compound  space group  system  method  remark  result  experiment
MgZn2O3  Cmc21  -  DFT (LDA)  -  theoretical widest band gap in the vicinity of the Fermi level 1.597 eV; theoretical highest occupied to lowest unoccupied eigenvalue gap 1.597 eV  MgZn2O3 (alloy, P63mc): band gap 3.99 eV (film, optical transmission)
orthorhombic GeSi$_3$  No. 25  Si$_\text{Ge}^{0}$ center, +1% equibiaxial strain in (100) ∥ cubic {110}, supercell size: 32 atoms  rev-vdW-DF2  -  theoretical widest band gap in the vicinity of the Fermi level 0.327 eV; theoretical highest occupied to lowest unoccupied eigenvalue gap 0.327 eV  -
InGa3Te2Se2  P3m1  neutral Ga interstitial, 32-atom cell  PBE+D3(BJ)  -  theoretical widest band gap in the vicinity of the Fermi level 0.378 eV; theoretical highest occupied to lowest unoccupied eigenvalue gap 0.000 eV  -
orthorhombic GaAl$_2$As$_3$  No. 44  Li$_\text{i}^{0}$ center, 30 atoms per supercell  LAK  -  theoretical widest band gap in the vicinity of the Fermi level 2.069 eV; theoretical highest occupied to lowest unoccupied eigenvalue gap 0.000 eV  -
Al2SbAs  P-4m2  neutral Sb vacancy, 32-atom cell  DFT-PBEsol  -  theoretical widest band gap in the vicinity of the Fermi level 0.354 eV; theoretical highest occupied to lowest unoccupied eigenvalue gap 0.000 eV  -
monoclinic ZrTi$_3$O$_8$  No. 6  -  DFT-r2SCAN  -  theoretical widest band gap in the vicinity of the Fermi level 3.400 eV; theoretical highest occupied to lowest unoccupied eigenvalue gap 3.400 eV  -
Ge3Si3N8  R-3m  -  mBJ  -  theoretical widest band gap in the vicinity of the Fermi level 3.042 eV; theoretical highest occupied to lowest unoccupied eigenvalue gap 3.042 eV  -
zinc-blende BP  F-43m  neutral B vacancy, 54-atom cell  PBE0  doubtful: the moment doesn't fit the electron count, so bands are partly filled on this k-mesh  theoretical widest band gap in the vicinity of the Fermi level 0.720 eV; theoretical highest occupied to lowest unoccupied eigenvalue gap 0.000 eV; total magnetic moment per cell 1.25 μ_B; largest local magnetic moment (spin contribution) 0.088 μ_B  undoped BP (zinc blende, F-43m): band gap 2.0 eV
tetragonal Zn$_2$SiGeAs$_4$  No. 82  V$_\text{Zn}^{0}$ center (site 1 of 2), 40 atoms per supercell  revPBE+D3(BJ)  -  theoretical widest band gap in the vicinity of the Fermi level 0.756 eV; theoretical highest occupied to lowest unoccupied eigenvalue gap 0.000 eV  -
Al3SbP2  Cc  neutral P vacancy (site 2 of 2), 36-atom cell  mBJ  -  theoretical widest band gap in the vicinity of the Fermi level 0.445 eV; theoretical highest occupied to lowest unoccupied eigenvalue gap 0.179 eV  -
monoclinic Ga$_2$AlBN$_4$  No. 6  -  PBE0@PBE  -  theoretical widest band gap in the vicinity of the Fermi level 4.488 eV; theoretical highest occupied to lowest unoccupied eigenvalue gap 4.488 eV  -
Bi$_3$SbTe$_6$  -  Bi$_\text{Te}^{0}$ center (site 2 of 6) in a sheet, 20 atoms per supercell  PBE+D3  doubtful: the moment doesn't fit the electron count, so bands are partly filled on this k-mesh  theoretical widest band gap in the vicinity of the Fermi level 0.687 eV; theoretical highest occupied to lowest unoccupied eigenvalue gap 0.000 eV  -
orthorhombic LiGe$_2$N$_3$  No. 36  Li$_\text{i}^{0}$ center, 36 atoms per supercell  DFT-r2SCAN  -  theoretical widest band gap in the vicinity of the Fermi level 3.374 eV; theoretical highest occupied to lowest unoccupied eigenvalue gap 0.000 eV  undoped LiGe2N3 (Cmc21): band gap 4.16 eV
monoclinic Pb$_5$S$_4$Se  No. 12  -  HSE06@PBE  -  theoretical widest band gap in the vicinity of the Fermi level 0.579 eV; theoretical highest occupied to lowest unoccupied eigenvalue gap 0.579 eV  -
orthorhombic GeSiO$_4$  No. 65  -1.5% (001) epitaxial strain, {001} in tetragonal indexing  PBE0@PBE  -  theoretical widest band gap in the vicinity of the Fermi level 5.942 eV; theoretical highest occupied to lowest unoccupied eigenvalue gap 5.942 eV  -
monoclinic Ga$_2$PAs  No. 8  V$_\text{P}^{0}$ center (site 1 of 2), 32 atoms per supercell  DFT (LDA)  -  theoretical widest band gap in the vicinity of the Fermi level 0.461 eV; theoretical highest occupied to lowest unoccupied eigenvalue gap 0.000 eV  undoped Ga2PAs (alloy, F-43m): band gap 2.0 eV (300 K)
monoclinic Ge$_3$Si  No. 8  -  PW91  -  theoretical widest band gap in the vicinity of the Fermi level 0.304 eV; theoretical highest occupied to lowest unoccupied eigenvalue gap 0.304 eV  -
HfSSe  -  I substituting for Se in a sheet, 1 in 12  DFT-PBEsol  -  theoretical widest band gap in the vicinity of the Fermi level 0.667 eV; theoretical highest occupied to lowest unoccupied eigenvalue gap 0.000 eV  -
Pb2CdS2Se  P3m1  -  DFT-HSE06  -  theoretical widest band gap in the vicinity of the Fermi level 1.247 eV; theoretical highest occupied to lowest unoccupied eigenvalue gap 1.247 eV  -
rhombohedral Mn$_2$SSe  No. 166  V$_\text{Se}^{0}$ center, 28 atoms per supercell  PBEsol+U  -  theoretical widest band gap in the vicinity of the Fermi level 1.683 eV; theoretical highest occupied to lowest unoccupied eigenvalue gap 0.088 eV  -
orthorhombic MoW$_3$S$_8$  No. 44  V$_\text{S}^{0}$ center (site 2 of 4), 24 atoms per supercell  HSEsol  doubtful: the step to a band edge, which was taken from another method's bands, may not hold here  theoretical widest band gap in the vicinity of the Fermi level 0.918 eV; theoretical highest occupied to lowest unoccupied eigenvalue gap 0.918 eV  Mo0.25W0.75S2 (alloy, P63/mmc): band gap 2.27 eV (1 layer, 300 K, scanning tunnelling spectroscopy)
BiSb3O4Br4  -  Si substituting for Sb (site 2 of 2) in a sheet, 1 in 6  HSE03  -  theoretical widest band gap in the vicinity of the Fermi level 1.834 eV; theoretical highest occupied to lowest unoccupied eigenvalue gap 0.000 eV  -
trigonal In$_3$Ga$_2$AlP$_6$  No. 156  -  DFT-r2SCAN  -  theoretical widest band gap in the vicinity of the Fermi level 1.166 eV; theoretical highest occupied to lowest unoccupied eigenvalue gap 1.166 eV  -
trigonal MgCd$_3$Zn$_2$Te$_6$  No. 156  -  DFT (LDA)  -  theoretical widest band gap in the vicinity of the Fermi level 0.828 eV; theoretical highest occupied to lowest unoccupied eigenvalue gap 0.828 eV  -